rMS-RPBEl run on MgBiS2Br (C2/m) (remark: doubtful: it includes the strain energy of another functional's geometry) finished: formation energy per atom = -0.85 eV/atom
PBEsol run on half-Heusler RuSbZr, Pb(Sb) center, dopant: Pb, 12.5% finished: electronic density of states near the Fermi level (within about 0.4 eV) = 1.099 states/eV per atom
WC run on As2Cs2Ge (Ibam, #72), neutral Ge(As) center, cell size N_atoms = 30 finished: net magnetic moment of the simulation cell (spin only) = 1 μ_B, largest atomic spin magnetic moment = 0.579 μ_B
HSE06@PBE run on AlTe, two-dimensional (2D) nanosheet finished: ionization energy = 5.40 eV
HISS run on Ba2SnZn (010) surface (P21/m, #11), slab thickness = 12.0 Å finished: theoretical smallest direct gap = 0.307 eV
r2SCAN run on LaRu2Si2Y (P4mm, #99) finished: electronic density of states near the Fermi level (within about 0.4 eV) = 0.612 states/eV per atom
r2SCAN run on MgO3Zn2 (I4/mmm, #139), Hg(Zn) center, substituted fraction x = 1/10 finished: theoretical maximum gap around the Fermi energy = 1.377 eV, theoretical E_LUMO − E_HOMO = 1.377 eV [expt.: MgO3Zn2 (alloy, P63mc): band gap = 3.99 eV (film, optical transmission)]
r2SCAN+D3(BJ) run on NpSe3 (P21/m, #11), two-dimensional (2D) nanosheet, 2-layer stack finished: cleavage energy Ecl = 0.36 J m-2
r2SCAN+rVV10 run on Fe5Ni7Pt4 (Pmmm, #47), Al(Fe) center (site 2 of 3), dopant: Al, 20% finished: electronic density of states near the Fermi level (within about 0.4 eV) = 0.574 states/eV per atom, spin polarization near the Fermi level = -57.98 %, net magnetic moment of the simulation cell (spin only) = 19.3 μ_B, largest atomic spin magnetic moment = 3.376 μ_B
HSE06 run on Al2Ga3InN6 (Pmm2, #25) finished: theoretical maximum gap around the Fermi energy = 2.675 eV, theoretical E_LUMO − E_HOMO = 2.675 eV
r2SCAN run on BiCu4P10 (R3m, #160), neutral Bi(Cu) center (3-fold site), cell size N_atoms = 30 finished: electronic density of states near the Fermi level (within about 0.4 eV) = 0.218 states/eV per atom
PBEsol run on AsIn4PSb2 (P3m1, #156) finished: K0 = 50 GPa
r2SCAN+rVV10 run on Al3PdSc3Si2 (P31m, #157), As(Si) center, substituted fraction x = 1/6 (remark: doubtful: the average over energy may be far from the value at the Fermi level itself, and can even change the other way) finished: electronic density of states near the Fermi level (within about 0.4 eV) = 0.417 states/eV per atom
PET-OMat-S+D3(BJ) (machine-learned potential) run on W3SeS4Te (Cm) finished: formation energy per atom = -0.73 eV/atom
HSE06 run on zircon-type ScVO4 (I41/amd) finished: a-axis lattice constant = 6.789 angstrom, c = 6.109 angstrom, volumetric mass density = 3.772 g cm⁻³, average nearest-neighbor distance = 1.768 angstrom, average distance from Sc to its 8 nearest neighbors = 2.251 angstrom [expt.: a = 6.779, c = 6.135 Å (zircon, 300 K, neutron powder diffraction), density = 3600 kg/m³]
r2SCAN run on Ti2AlC MAX phase (P63/mmc), Cr substituting for Al, 1 in 8 finished: electronic density of states near the Fermi level (within about 0.4 eV) = 0.451 states/eV per atom, spin polarization near the Fermi level = 3.37 %, net magnetic moment of the simulation cell (spin only) = 3.787 μ_B, largest atomic spin magnetic moment = 3.681 μ_B